Sr₂ZnN₂ (I4/mmm, tetragonal)
functional: PBEsol
mean atomic volume: 18.6 Å³ per atom
expt.: volume 19.24 Å³/atom (diffraction)

HfZr₂NbO₈ (P4̄m2, tetragonal), +1% uniaxial strain parallel to [100]
functional: PBEsol
E_strained − E_unstrained: 0.823 meV atom⁻¹
tension-positive uniaxial stress: 2.620 GPa

Re₂SSe₂Te (P3m1, trigonal)
functional: rVV10
total magnetic moment per atom: 0.07 Bohr magnetons per atom

ZrSi₂O₆ (C2, monoclinic), +2% uniaxial strain parallel to [100]
functional: RPBE
mean atomic volume: 16.5 Å³ per atom

ZrTiO4 (C2/m)
functional: PBEsol
softest optical mode frequency at q = 0 (negative if unstable): 31.88 cm^-1

WTiCN (P2/m, monoclinic)
functional: TPSS
D(E) averaged from about 0.2 eV below to about 0.2 eV above EF: 0.512 states/eV per atom

Ir₃Co₅ (Fmm2, orthorhombic), biaxially strained by -2.4% in the (100) plane
functional: PBEsol
remark: doubtful
total magnetic moment per atom: 0.93 Bohr magnetons per atom

MgNi₂O₃ (P3̄m1, trigonal), biaxially strained by -3% in the (0001) plane
functional: PBEsol0
total magnetic moment per atom: 0.67 Bohr magnetons per atom

B2 rubidium chloride, biaxially strained by +2% in the (111) plane
functional: PBE
calculated E_gap: 4.67 eV
expt.: unstrained RbCl (NaCl structure, Fm-3m): band gap 8.5 eV

MgSn₂ZnO₄ (P4mm, tetragonal)
functional: r²SCAN+D3(BJ)
mean atomic volume: 14.3 Å³ per atom

Ti₂ReMoS₈ (P3m1, trigonal), [112̄0]–[11̄00] shear strain: +2.25%
functional: PBE+D3(BJ)
total magnetic moment per atom: 0.03 Bohr magnetons per atom

chromium diantimonide (CrSb₂) (Fdd2, orthorhombic), biaxially strained by +1.5% in the (010) plane
functional: LDA
D(E) averaged from about 0.4 eV below to about 0.4 eV above EF: 0.358 states/eV per atom
largest atomic spin magnetic moment: 3.143 μ_B
expt.: unstrained CrSb2 (orthorhombic marcasite, Pnnm): ordered moment 1.9 μB (for Cr, neutron diffraction)